According to DFT-LDA, Na2YBiTe3Se (Pm) (+2% biaxial strain in the (010) plane) has a theoretical band gap of 1.4 eV. As measured, NaSbTe2 (alloy, Fm-3m) has a band gap of 0.47 eV. At the hybrid DFT (HSE06) level, NaSbTe2 (No. 12) shows a theoretical band gap of 1.2 eV. According to DFT (PBEsol), BaLu2As2 (I4/mmm) (on the lattice of BaSc2As2) has a theoretical band gap of 0.0 eV. According to DFT (r2SCAN), Mn2CoAl (F-43m) (-0.5% uniaxial strain along [001]) has a theoretical band gap of 0.0 eV. According to hybrid DFT (HSE06), SnHg2ZnTe4 (No. 115) has a theoretical band gap of 0.5 eV. According to HISS, NiCu2In (No. 123) has a theoretical band gap of 0.0 eV. According to DFT (PBEsol), MgAl2HfN4 (No. 10) has a theoretical band gap of 0.7 eV. According to r²SCANh, Cs2PdF6 (No. 164) (pressure: 5 GPa) has a theoretical band gap of 3.8 eV. According to HSE03, MgGa (P-6m2) has a theoretical band gap of 0.0 eV. At the hybrid DFT (HSE06) level, KBrI2 (No. 194) shows a theoretical band gap of 2.6 eV. At the B3PW91 level, half-Heusler HfPtGe ((111) biaxial strain, ε = +2.4%) shows a theoretical band gap of 1.8 eV. At the DFT (PBEsol) level, LuScNb2O8 (No. 119) (in the LuScV2O8 lattice) shows a theoretical band gap of 3.7 eV.